low quartz (SiO2), Ga substitutional on Si, on 1 of 9 sublattice sites; PBEsol; cell spin magnetic moment 1 μB; maximum spin magnetic moment on a single atom 0.169 μB
Cu3AgBr4 [P-43m, #215]; PET-MAD-S 1.6 (machine-learned potential); formation enthalpy -0.44 eV atom⁻¹
Ga2Al3 [Immm, #71], neutral Al-on-Ga antisite, supercell size: 35 atoms; PBEsol; density of states within about 0.4 eV of the Fermi energy 0.399 states/eV per atom
Zr4VC5 [R-3m]; PBEsol; length of lattice vector a 3.237 angstrom; cell length c 39.38 angstrom
Ge7Si3 [R3m], neutral Ge vacancy (site 1 of 7), 40-atom cell; SCAN; calculated energy separation between the highest filled and lowest empty states 0.000 eV
Ag3AuS2 [R32, #155], (0001)-oriented surface, 8.2 Å thick film; HSE06@PBE; IP 6.63 eV
wurtzite BeO [P63mc, #186]; PBE; atomic volume 7.0 Å^3/atom; vs experiment: volume 6.90 Å³/atom (diffraction)
TaWS4 [P-6m2, #187]; r2SCAN+D3(BJ); density of states within about 0.4 eV of the Fermi energy 0.334 states/eV per atom
LiAgF2 [Pmn21, #31], (110)-oriented surface, 8.5 Å thick film; LDA (remark: doubtful: it includes the strain energy of another functional's geometry); surface energy σ 0.23 J/m^2
ThSb2 [P4/nmm, #129], (100)-oriented surface, 8.7 Å thick film; rev-vdW-DF2; WF 4.97 eV
Ga2PAs [Pmc21], (110) surface, 3.4 Å film; RPBE (remark: doubtful: it includes the strain energy of another functional's geometry); surface energy σ 0.37 J/m^2
SnHfGe2 [R3m, #160]; PBE (remark: doubtful); density of states within about 0.2 eV of the Fermi energy 0.144 states/eV per atom